Calculated properties

DFT-r2SCAN predicts that Cs2RbNpO5 (space group P4/mmm) has a ρ_calc of 5.80 g/cm³, a formation energy with respect to competing phases of 14 meV per atom and a cohesive energy E_c of 4.66 eV atom⁻¹. HSEsol predicts that PbBr2 (space group P21/c) has a cell volume per atom of 33.2 Å3/atom. Experiment gives PbBr2 (Pnma) a volume of 30.32 Å³/atom (diffraction). DFT-r2SCAN predicts that ScMgS2 (space group R-3m) has a net spin moment of 0.00 μ_B/atom. DFT-r2SCAN predicts that Hg3Cs2Te2O10 (space group C2/m) has a cell volume per atom of 19.7 Å3/atom. r2SCAN+rVV10 predicts that CsSbTe2 (space group R-3m) has a bulk elastic modulus of 30 GPa. DFT-PBEsol predicts that PdRhO4 (space group P2/m) has a net spin moment of 0.00 μ_B/atom. r2SCAN+U predicts that CoNiAc2O6 (space group C2/m) has an E_f of -2.53 eV atom⁻¹. DFT-HSE06 predicts that AgBa2H5 (space group P4/mmm) has a net spin moment of 0.00 μ_B/atom. DFT-HSE06 predicts that Be2BaO3 (space group P6/mmm) has an E_f of -2.68 eV atom⁻¹. DFT-HSE06 predicts that Ba2AuO2I (space group R-3m) has a computed direct band gap of 3.46 eV and a ρ_calc of 6.06 g/cm³. DFT-r2SCAN predicts that OsSr2SbO6 (space group P2_1/c) has a cell volume per atom of 13.9 Å3/atom. r2SCAN+U predicts that Cr4Ge2O9 (space group C2) has a ρ_calc of 5.11 g/cm³ and a formation energy with respect to competing phases of 264 meV per atom. r2SCAN+rVV10 predicts that Be3CuS4 (space group I-42m) has a largest atom-resolved magnetic moment of 0.28 μ_B, a J_s of 0.00 T, a Fermi-level spin polarization magnitude of 0.0 % and a ferromagnetic stabilization energy relative to the lowest competing magnetic order of -8 meV per magnetic atom. r2SCAN+U predicts that iron tetrapolyvanadate (Fe2V4O13) (space group P4/mmm) has a largest atom-resolved magnetic moment of 3.66 μ_B, a J_s of 0.00 T and a ferromagnetic stabilization energy relative to the lowest competing magnetic order of -197 meV per magnetic atom. r2SCAN+rVV10 predicts that MgGe2N2 (space group P-3m1) has a ρ_calc of 4.87 g/cm³ and a cohesive energy E_c of 4.18 eV atom⁻¹. DFT-r2SCAN predicts that TiNaCl5 (space group P1) has an E_f of -1.89 eV atom⁻¹. DFT-r2SCAN predicts that KCuN2O6 (space group R-3) has a net spin moment of 0.00 μ_B/atom. r2SCAN+U predicts that LiCrMo2O8 (space group P2) has a computed direct band gap of 1.81 eV. PBEsol+DMFT at 600 K with a fixed double counting, paramagnetic gives Ni5Ca (space group P6/mmm) (double counting: fixed, kelvin: 600) a paramagnetic DMFT band gap of 0.0 eV, a DMFT mass enhancement of 1.9, a DMFT electronic specific heat coefficient per formula unit of 42.7 mJ/(mol K²), a max. long-lived local moment m_z (DMFT, PM phase) of 0.3 μ_B and a largest unscreened (instantaneous) local moment along one axis within DMFT of 1.01 μ_B. r2SCAN+rVV10 gives Fe4TiCaP4 (space group P4/mmm) a ρ_calc of 5.63 g/cm³, a formation energy with respect to competing phases of 82 meV per atom, a cohesive energy E_c of 4.79 eV atom⁻¹ and a N(E_F) of 0.35 per eV per atom. DFT-r2SCAN gives antiperovskite Ni2Fe2N (space group P4/mmm) a self-consistent anisotropy field B_a at the r2SCAN level of 2.4 T, a hardness parameter κ from self-consistent r2SCAN calculations of 0.90, a (BH)max upper limit (r2SCAN, self-consistent) of 445 kJ/m³ and a magnetisation μ_0M computed with the r²SCAN functional of 1.50 T. DFT-r2SCAN predicts that ThB2C (space group R-3m) has a shear modulus μ of 129 GPa and a Young's modulus (Y) of 314 GPa. r2SCAN+rVV10 predicts that Ir3GaSe5 (space group Pmn2_1) has a bulk elastic modulus of 145 GPa. DFT-r2SCAN gives WTiSrO6 (space group F-43m) a net spin moment of 0.00 μ_B/atom. DFT-HSE06 predicts that sodium metaborate (NaBO2) (space group R-3c) has an E_f of -2.28 eV atom⁻¹. Experimentally, NaBO2 (trigonal, R-3c) has a formation enthalpy of -976 kJ/mol (298 K). DFT-r2SCAN gives Mn2Co3Sb (space group P-3m1) a net spin moment of 1.67 μ_B/atom. r2SCAN+rVV10 predicts that Pd2CuBiO6 (space group Cmmm) has an E_f of -0.76 eV atom⁻¹. r2SCAN+U predicts that Co2AsO6 (space group C2/m) has a ρ_calc of 4.98 g/cm³ and a formation energy with respect to competing phases of 88 meV per atom. DFT-PBE gives In2IrRh (space group P4/mmm) an E_f of -0.21 eV atom⁻¹. DFT-r2SCAN gives lithium azide (LiN3) (space group R-3m) a high-frequency dielectric constant ε_∞ (r2SCAN) of 2.67. DFT-PBE gives B2 AlIr a ρ_calc of 13.27 g/cm³, a formation energy with respect to competing phases of -294 meV per atom, a cohesive energy E_c of 6.31 eV atom⁻¹ and a N(E_F) of 0.21 per eV per atom. As measured, it has a density of 13.709 g/cm³ (X-ray). r2SCAN+U predicts that MoWI2Br4 (space group C2) has a ρ_calc of 4.96 g/cm³.